Simulation summary

Al<sub>3</sub>InP<sub>3</sub>As (space group P1, No. 1), tin substituting for aluminum (site 2 of 3), 1/12 substitution
functional: BEEF-vdW
calculated maximum gap around the Fermi energy: 1.641 eV
calculated energy separation between the highest filled and lowest empty states: 0.000 eV

In<sub>3</sub>Ca<sub>7</sub>O<sub>2</sub> (space group Cmmm, No. 65), neutral indium-site vacancy (next to 10 Ca and 2 In), supercell size: 24 atoms, reference: pure elements
functional: PBEsol
remark: doubtful: it relaxed to a cell whose proportions differ from the given one's by over 8%
formation enthalpy: 2.31 eV

InAg(10-10) (space group P6/mmm, No. 191), 18.1 Å slab
functional: r2SCAN
specific surface energy: 0.56 J m⁻²

CaOBr (space group C2/m, No. 12), 2D form, N = 2 layers
functional: rVV10
IP: 7.46 eV

LaCo2P2 (space group P4/nmm), (100) surface, 6.0 Å film
functional: r2SCAN+rVV10
remark: doubtful
density of states within about 0.2 eV of the Fermi energy: 0.496 states/eV per atom
spin polarization near E<sub>F</sub>: -28.85 %
largest single-site spin moment (m<sub>max</sub>): 1.565 Bohr magnetons

NaAgF2 (space group C2/m)
functional: SevenNet-l3i5 (machine-learned potential)
cell volume per atom: 16.2 Å³ per atom

Ga<sub>5</sub>Sc<sub>4</sub>Ca(110) (space group P4/mmm, No. 123), 7.1 Å slab
functional: r2SCAN-L
remark: doubtful: it includes the strain energy of another functional's geometry
specific surface energy: 1.02 J m⁻²

Mg2Cd3Se2Te3 (space group I-4m2)
functional: PET-OMat-S+D3(BJ) (machine-learned potential)
elastic stiffness c44: 16.61 GPa
ν (Hill average): 0.370
longitudinal wave velocity of the polycrystalline aggregate: 3.443 km s⁻¹
v<sub>t</sub> (polycrystal): 1.565 km s⁻¹
Debye characteristic temperature from elastic data: 166.2 K

SrZn2AlSi (space group I4mm), neutral Si vacancy, 25-atom cell, from the pure elements
functional: LDA
formation enthalpy: 2.19 eV

NiSb2 (space group Pa-3), neutral B interstitial, 24-atom cell
functional: r2SCAN
density of states within about 0.4 eV of the Fermi energy: 0.353 states/eV per atom

Ta<sub>3</sub>TeI<sub>7</sub> (space group P6<sub>3</sub>mc, No. 186), 2D form, N = 2 layers
functional: rVV10
remark: doubtful
IP: 5.26 eV

PdHf<sub>2</sub>S<sub>6</sub> (space group P-1, No. 2)
functional: MS1
remark: doubtful: it includes the strain energy of another functional's geometry
formation energy per atom: -1.04 eV/atom

PdNb<sub>5</sub>Ta<sub>2</sub> (space group I4/mmm, No. 139)
functional: PBEsol
cell volume per atom: 17.1 Å³ per atom

Al<sub>3</sub>Ga<sub>4</sub>ZnCa<sub>2</sub> (space group P-4m2, No. 115), tin substituting for zinc, 1/4 substitution
functional: HSE06
density of states within about 0.4 eV of the Fermi energy: 0.176 states/eV per atom

BeMgSe<sub>2</sub>(010) (space group Cm, No. 8), 7.7 Å slab
functional: HSE06
calculated band-gap energy: 3.92 eV

RhPd4Ni4 (space group I4/mmm), (110) surface, 11.2 Å film
functional: MACE-MPA-0 (machine-learned potential)
specific surface energy: 1.60 J m⁻²

FeHgC<sub>4</sub>N<sub>4</sub>S<sub>4</sub> (space group I-4, No. 82)
functional: HSE06
largest single-site spin moment (m<sub>max</sub>): 3.560 Bohr magnetons

Cu<sub>2</sub>PdPt (space group Fm-3m, No. 225)
functional: EAM (force field)
remark: without LO-TO splitting
highest optical phonon frequency at Γ: 216 cm^-1

PbTe2 (space group Pa-3), (001) surface, 11.4 Å film
functional: HSEsol
calculated band-gap energy: 0.85 eV

RuV<sub>8</sub>(101) (space group I4/mmm, No. 139), 5.6 Å slab
functional: BLYP
remark: doubtful: it includes the strain energy of another functional's geometry
specific surface energy: 2.33 J m⁻²

InGaAl6As6BiSb (space group Cm)
functional: r2SCAN
density: 4.609 g/cc
mean distance to the closest neighbouring atom: 2.503 angstrom
cell parameter a: 28.25 angstrom
lattice parameter b: 4.141 angstrom
c-axis lattice parameter: 7.173 angstrom
β angle of the conventional unit cell: 104.7 °

VTiTa<sub>3</sub>C<sub>5</sub> (space group I4mm, No. 107)
functional: PET-OMAD-S (machine-learned potential)
G<sub>Hill</sub>: 170.2 GPa
Young's modulus (Voigt–Reuss–Hill average): 426.7 GPa
elastic stiffness c11: 516.3 GPa
elastic stiffness c12: 239.2 GPa
elastic stiffness c13: 119.4 GPa
elastic stiffness c33: 609.8 GPa

ZnBaOS(100) (space group Pca2<sub>1</sub>, No. 29), 12.5 Å slab
functional: vdW-DF3-opt1
remark: doubtful: it includes the strain energy of another functional's geometry
specific surface energy: 0.49 J m⁻²

PbO(010) (space group P2<sub>1</sub>2<sub>1</sub>2<sub>1</sub>, No. 19), 8.2 Å slab
functional: r2SCAN
calculated direct gap E<sub>g</sub>,dir: 2.709 eV
expt.: bulk PbO (P4/nmm): smallest direct gap = 2.84 eV (300 K, optical absorption)

fluorite-type NiSi<sub>2</sub>, tantalum substituting for nickel, 1/8 substitution
functional: TASK
density of states within about 0.4 eV of the Fermi energy: 0.296 states/eV per atom

TbAg2Si2 (space group I4/mmm, No. 139), (100) slab, 4.1 Å slab
functional: mBEEF
density of states within about 0.2 eV of the Fermi energy: 0.969 states/eV per atom
spin polarization near E<sub>F</sub>: -55.23 %
largest single-site spin moment (m<sub>max</sub>): 5.682 Bohr magnetons

In<sub>7</sub>CuLa<sub>2</sub> (space group P4mm, No. 99), neutral indium-site vacancy (site 2 of 5), supercell size: 30 atoms, reference: pure elements
functional: HSE06
remark: doubtful: it includes the strain energy of another functional's geometry
formation enthalpy: -0.40 eV

RhSr<sub>6</sub>Sb<sub>2</sub>, (10-10) thin film, roughly 8 angstroms thick, using the ordered phase's crystallographic axes
functional: PBEsol+D3(BJ)-ATM
density of states within about 0.2 eV of the Fermi energy: 0.545 states/eV per atom

Cu<sub>4</sub>AgCa<sub>2</sub>As<sub>3</sub> (space group P-4m2, No. 115), neutral calcium-site vacancy, calculated in a cell of 30 atoms
functional: HSE06
density of states within about 0.4 eV of the Fermi energy: 0.202 states/eV per atom

ordered In<sub>0.625</sub>Ga<sub>0.375</sub>Te (space group I4/mmm, No. 139), neutral gallium-on-tellurium antisite defect (next to 1 Ga and 5 In), calculated in a cell of 32 atoms
functional: r2SCAN
density of states within about 0.4 eV of the Fermi energy: 0.361 states/eV per atom

BiCa<sub>2</sub>F (space group P2<sub>1</sub>/c, No. 14)
functional: PET-MAD-S 1.6+D3(BJ) (machine-learned potential)
lowest zone-center optical phonon frequency (negative if imaginary): 39.71 cm^-1

arsenopyrite-type RhP<sub>2</sub>(100) (space group P2<sub>1</sub>/c, No. 14), 15.8 Å slab
functional: PBEsol
IP: 5.28 eV